Zr2Rh2SbAs (P-4m2)
functional: DFT (r2SCAN)
average volume per atom: 20 Å^3/atom

La2Fe2SiGe3 (Pm)
functional: SevenNet-0 (machine-learned potential)
average volume per atom: 19 Å^3/atom

CsNiI3 (P63/mmc)
functional: PET-OMat-S+D3(BJ) (machine-learned potential)
remark: not the ground state
average volume per atom: 36 Å^3/atom
lab value: volume 36.41 Å³/atom (100 K, diffraction)

Ti<sub>2</sub>CrZn (P4/mmm, no. 123)
functional: r2SCAN+rVV10
average volume per atom: 14 Å^3/atom

zircon-type samarium chromate(V)
functional: DFT (PBEsol)
average volume per atom: 14 Å^3/atom
lab value: volume 13.88 Å³/atom (diffraction)

NbGeAs (P4/nmm)
functional: DFT (PBEsol)
average volume per atom: 17 Å^3/atom

RbGdSe<sub>2</sub> (R-3m, no. 166)
functional: PET-OMat-S (machine-learned potential)
average volume per atom: 32 Å^3/atom
lab value: volume 30.84 Å³/atom (153 K, diffraction)

Li<sub>8</sub>Pb<sub>3</sub> (C2/m, no. 12)
functional: DFT (PBEsol)
average volume per atom: 18 Å^3/atom
lab value: Li8Pb3 (R-3m): volume 19.03 Å³/atom (diffraction)

La<sub>3</sub>Sb<sub>2</sub>S (P-3m1, no. 164)
functional: DFT (PBEsol)
average volume per atom: 30 Å^3/atom

LaZnAl (C2/m, no. 12)
functional: DFT (PBEsol)
average volume per atom: 22 Å^3/atom

SrV2MoO8 (C2/m)
functional: SevenNet-0 (machine-learned potential)
average volume per atom: 16 Å^3/atom

Ga<sub>2</sub>Al<sub>2</sub>AsSb<sub>3</sub> (Cm, no. 8)
functional: PET-OMAD-S (machine-learned potential)
average volume per atom: 27 Å^3/atom

Ta<sub>4</sub>TiPt<sub>3</sub> (Cmmm, no. 65)
functional: DFT (PBEsol)
average volume per atom: 16 Å^3/atom

Sc2Ti2Ni8AlGa3 (Cm)
functional: DFT (r2SCAN)
average volume per atom: 14 Å^3/atom

SbAsO<sub>3</sub> (P2<sub>1</sub>/c, no. 14)
functional: HSE06+D3
average volume per atom: 17 Å^3/atom
lab value: volume 16.22 Å³/atom (diffraction)

AlGaSiO<sub>5</sub> (Cmc2<sub>1</sub>, no. 36)
functional: DFT (r2SCAN)
average volume per atom: 10 Å^3/atom

BaLa<sub>2</sub>Pt (R-3m, no. 166)
functional: DFT (PBEsol)
average volume per atom: 39 Å^3/atom

InGaTe<sub>3</sub> (Cmc2<sub>1</sub>, no. 36)
functional: BEEF-vdW
average volume per atom: 35 Å^3/atom

BaAgBi (P-6m2, no. 187)
functional: PET-OMat-S (machine-learned potential)
average volume per atom: 35 Å^3/atom
lab value: BaAgBi (P63/mmc): volume 32.17 Å³/atom (293 K, diffraction)

Na<sub>2</sub>MgCoF<sub>6</sub> (R3, no. 146)
functional: DFT (PBEsol)
average volume per atom: 12 Å^3/atom

HfTi<sub>2</sub>Sb (P2<sub>1</sub>/m, no. 11)
functional: DFT (PBEsol)
average volume per atom: 19 Å^3/atom

Ga<sub>6</sub>P<sub>5</sub>As (C2, no. 5)
functional: DFT (PBEsol)
average volume per atom: 21 Å^3/atom

MoCoGa (I4mm, no. 107)
functional: DFT (r2SCAN)
average volume per atom: 13 Å^3/atom

Sr<sub>2</sub>Ca<sub>3</sub>Ir<sub>2</sub> (P-1, no. 2)
functional: DFT (r2SCAN)
average volume per atom: 29 Å^3/atom

PbTe (lead telluride) (P6<sub>3</sub>/mmc, no. 194)
functional: DFT (r2SCAN)
average volume per atom: 35 Å^3/atom
lab value: PbTe (Fm-3m): volume 33.73 Å³/atom (diffraction)

TaAg<sub>5</sub>Pt<sub>3</sub> (Imm2, no. 44)
functional: TM
average volume per atom: 16 Å^3/atom

Cd<sub>3</sub>HgTe<sub>4</sub> (Amm2, no. 38)
functional: Stillinger-Weber (force field)
average volume per atom: 37 Å^3/atom

Co<sub>2</sub>Ni (I4<sub>1</sub>/amd, no. 141)
functional: PET-OMat-S (machine-learned potential)
average volume per atom: 11 Å^3/atom

Hf2ZrTiPd4Ge8 (I4mm)
functional: DFT (PBEsol)
average volume per atom: 16 Å^3/atom

Sb2S3 (P-1)
functional: r2SCAN+D3(BJ)
average volume per atom: 28 Å^3/atom
lab value: Sb2S3 (Pnma): volume 24.22 Å³/atom (128 K, diffraction)

Cs<sub>2</sub>NiPdC<sub>4</sub>N<sub>4</sub>Br<sub>2</sub> (I4/mmm, no. 139)
functional: r2SCANh
average volume per atom: 23 Å^3/atom

Mg<sub>2</sub>LaAu<sub>4</sub>Zn (R-3m, no. 166)
functional: PET-OMAD-S (machine-learned potential)
average volume per atom: 20 Å^3/atom